Simulation summary

BiSb3Se3Te3, sheet, +1.2% biaxial strain in its plane by PBEsol → computed minimum direct band gap 0.842 eV
SnSi2O6 (C222), +1.5% biaxial strain in the (001) plane by PBE+D3(BJ) → computed minimum direct band gap 3.447 eV
ordered Cd0.625Hg0.375Te (Pm), Pm chemical order, 46% hetero-pairs by mBJ → computed minimum direct band gap 0.828 eV
ordered GeS0.5Se0.5 (R-3m) by GW (G₀W₀@PBE) (remark: doubtful: the gap is so narrow that the bands may be crossed or inverted) → computed minimum direct band gap 0.029 eV [experimental value: GeS0.5Se0.5 (alloy, Pnma): smallest direct gap = 1.38 eV (polarised absorption and photoreflectance)]
Zn2MgSe3 (Imm2), ε_[001] = +4.5%, uniaxial by PBEsol → computed minimum direct band gap 1.492 eV
TaScSn2O6 (Fm-3m), at p = 5 GPa by HSE06 → computed minimum direct band gap 2.743 eV
ordered ZnS0.75Te0.25 (Cm), (001) biaxial strain, ε∥ = -3%, ε⊥ = 0 by HSE06@PBE → computed minimum direct band gap 1.832 eV
ordered Ge1.5Si1.5N4 (C2) by PBE0@PBE → computed minimum direct band gap 5.076 eV